According to GGA-PBEsol, a gallium-on-iridium substitution in TiIrO4 (space group No. 65) (1 in 4) has a lattice constant a of 6.428 Å, a lattice constant b of 6.453 Å, a lattice constant c of 3.035 Å, a mean distance from the doped site to its 6 nearest neighbours of 1.976 Å and a change in volume per atom of -0.820 %.
At the GGA-PBE level, Cu substituting for Zr in HfZrO4 (space group P21) (1 in 4) shows a lattice constant a of 5.163 Å, a lattice constant b of 5.175 Å, a lattice constant c of 5.368 Å, a mean distance from the doped site to its 7 nearest neighbours of 2.170 Å and a change in volume per atom of -0.999 %.
At the GGA-PBE level, a 2D sheet of NaLiNb2Br12 (space group No. 7) (1 layer) (remark: doubtful) shows a mean electron mass of 1.60 m_e.
At the SevenNet-l3i5 (machine-learned potential) level, a (100) slab of PtNi5 (space group No. 12) (12.2 Å film) shows a surface energy of 2.21 J/m2.
According to r²SCAN, a magnesium-on-indium substitution in ScInN2 (space group No. 166) (under +1.6% of biaxial strain in the (0001) plane ({111} on the underlying cubic axes), 1 in 7) (remark: doubtful) has a net spin moment of the cell of 0.038 μB and a largest spin moment on one atom of 0.003 μB.
According to PET-MAD-S 1.6 (machine-learned potential), TaNbTe8 (space group No. 89) has a volume of 30.4 Å³/atom.
According to PET-OMAD-S (machine-learned potential), a (001) slab of HfTiSi4 (space group No. 13) (4.2 Å film) has a surface energy of 2.14 J/m2.
At the PBE+D3(BJ) level, a sheet of Cr2MoS6 (space group C2/m) (2 layers) shows a mean distance to the nearest neighbour of 2.276 Å, a height between the outermost atoms of 8.703 Å and a mean spacing of the layers of 5.550 Å.
At the GGA-PBE level, Sc2SeTe2 (space group P-6m2) (remark: doubtful) shows a density of states within about 0.2 eV of the Fermi level of 0.059 states/eV per atom.
At the PBE0 level, KRbSn2O3 (space group No. 166) shows a calculated band gap of 2.39 eV.
At the GGA-PBE level, LiCuS (space group P63/mmc) shows an energy of formation of -0.70 eV/atom.
According to GGA-PBEsol, a neutral antimony-on-gallium antisite (site 2 of 3) in GaAlSb2 (space group No. 6) (24-atom cell, from the pure elements) (remark: doubtful) has a defect formation energy of 1.64 eV.
According to GFN1-xTB (tight binding), NbW3Se8 (space group Pmm2) has a density of states within about 0.4 eV of the Fermi level of 0.359 states/eV per atom.
According to r²SCAN, the (100) surface of AgCuIn4 (space group I422) (10.3 Å film) has a work function of 3.99 eV.
At the LDA level, W2MoSi6 (space group C222) shows a calculated gap between filled and empty levels of 0.000 eV.
According to GGA-PBEsol, AgSbTe2 (space group R-3m) has a lattice constant a of 4.279 Å, a lattice constant c of 20.39 Å, a density of 7.469 g/cm³, a mean distance to the nearest neighbour of 2.965 Å and a shortest distance between two atoms of 2.930 Å. Experimentally, AgSbTe2 (R-3m) has a = 4.295, c = 21.073 Å (neutron powder diffraction). Experimentally, AgSbTe2 (Fm-3m) has a density of 7.12 g/cm³ (composition may be Ag19Sb29Te52).